Formula, Space group, Functional, Calculated electronic band gap [eV], experiment
α-zinc orthovanadate, -, DFT-HSE06, 4.31, "band gap = 2.96 eV (powder, UV-vis absorption edge with integrating sphere)"
ordered InAs0.5P0.5, "P-4m2, No. 115", B3LYP, 0.66, -